| Compound | Space group | System | Method | Remark | Result | measured |
|---|---|---|---|---|---|---|
| LiIO₃ | P3 | Sn_I, substituted fraction x = 1/6 | DFT (LDA) | doubtful: it includes the strain energy of another functional's geometry | ΔE_sub -1.86 eV | - |
| PdPb₂ | I4/mcm | (101) face, 11.3 Å thick layer | DFT-PBEsol | - | WF 4.09 eV | - |
| GaAl₄Sb₅ | R3m | (112̄0) face, 4.4 Å thick layer | DFT-PBEsol | - | valence band maximum below the vacuum level 5.09 eV | - |
| VNiP | F4̄3m | - | DFT-PBE | doubtful: it includes the strain energy of another functional's geometry | E_f -0.30 eV/atom | - |
| TiMoS4 | Pm | sheet, 1 layer | DFT (LDA) | - | WF 6.27 eV | - |
| wolframite NiWO₄ | - | (001) face, 7.3 Å thick layer | HSEsol | not the ground state | CBM depth below vacuum 4.77 eV | - |
| TiSiC₂ | P3m1 | V_Si⁰, 36-atom cell, chemical potentials of the pure elements | DFT-r2SCAN | doubtful: it includes the strain energy of another functional's geometry | defect formation energy 5.69 eV | - |
| TiFeCl₆ | R3 | - | r2SCAN+rVV10 | - | net spin moment 0.50 μB per atom | - |
| TiSnS₂Te₂ | P3m1 | - | DFT-PBE | - | mean density of states in a window of roughly ±0.4 eV centred on EF 0.422 states/eV per atom | - |
| Co2AlFe | P4/mmm | - | DFT-r2SCAN | - | max. atomic spin moment ms 2.938 μB | CoFe0.5Al0.5 (Pm-3m): ordered moment = 2.68 μB (film, 10 nm, for Fe, 300 K, XMCD sum rules) |
| Mn₂NiSi | I4̄m2 | - | PW91 | doubtful | net spin moment 0.10 μB per atom | - |
| InAs | I-4m2 | - | DFT-PBE | - | unit-cell parameter a 5.500 Å; lattice constant c 3.103 Å; density 6.715 g/cm3; average nearest-neighbor distance 2.857 Å; average distance from As to its 6 nearest neighbors 2.939 Å | InAs (F-43m): density = 5.68 g/cm³ (300 K) |
| SnPbGe₂ | Pmn2₁ | - | SevenNet-l3i5 (machine-learned potential) | - | cell volume per atom 31.2 A^3/atom | - |
| HfZrAl | Ima2 | W_Zr, with 12.5% tungsten | DFT (LDA) | - | mean density of states in a window of roughly ±0.4 eV centred on EF 0.891 states/eV per atom | - |
| GaAlSb₂ | Cm | - | DFT-PBE | - | unit-cell parameter a 6.290 Å; b lattice parameter 5.584 Å; lattice constant c 6.271 Å; density 5.909 g/cm3; average nearest-neighbor distance 2.835 Å; conventional unit cell angle β 119.7 deg | - |
| Sn₂Ge₅Si | P3m1 | Sb_Sn (next to 1 Ge and 3 Si), substituted fraction x = 1/8 | DFT-PBE | doubtful | ΔE_sub 0.33 eV | - |
| PbSO3 | - | sheet | DFT-r2SCAN | - | conduction-band effective mass 1.13 m_0 | - |
| Sn₂ZnO₃ | P2₁/m | - | r2SCAN+D3(BJ) | - | cell volume per atom 17.1 A^3/atom | - |
| InGa₄As₅ | I4̄ | - | PET-MAD-S 1.6+D3(BJ) (machine-learned potential) | without LO-TO splitting | ω_max(Γ) 259 1/cm | - |
| WMoC₂ | Pmm2 | Nb_Mo, with 25% niobium | DFT-PBEsol | - | mean density of states in a window of roughly ±0.4 eV centred on EF 0.266 states/eV per atom | - |
| YScP₂O₈ | I4̄m2 | - | DFT-PBEsol | - | mh* (harmonic average over directions) 2.651 m_0; G_VRH 71.23 GPa; E_Hill 185.0 GPa; highest Gamma-point phonon wavenumber of the calculated cell 1076 1/cm; enthalpy of mixing ΔH_mix from the I41/amd end members ScPO₄ and YPO₄ 18.15 meV/atom; Poisson's ratio (Hill) 0.299 | - |
| Mg3ZnCd2S3Se3 | P31m | - | rSCAN | - | conduction-band effective mass 0.18 m_0 | - |
| MnP-type PtSi | - | (001) face, 11.9 Å thick layer | RPBE | - | WF 4.63 eV | PtSi (Pnma): work function = 5.4 eV (approximate mid-value of reported values) |
| sulphotsumoite (Bi₃Te₂S) | - | - | DFT-HSE06 | - | computed energy gap between occupied and unoccupied states 0.084 eV | - |